Q: What does PET-OMAD-S+D3(BJ) (machine-learned potential) give for half-Heusler NiScSb (ε_biax = +2.25% in the (001) plane)?
A: The mean lattice thermal conductivity at 300 K is 12.64 W/(m K), the lattice thermal conductivity across the c axis at 300 K is 12.19 W/(m K), the lattice thermal conductivity along the c axis at 300 K is 13.54 W/(m K) and the mean lattice thermal conductivity at 300 K with a single isotope of each element is 12.94 W/(m K).
When unstrained NiScSb (F-43m) is measured, the thermal conductivity is 8.1 W/(m K) (295 K, measured total).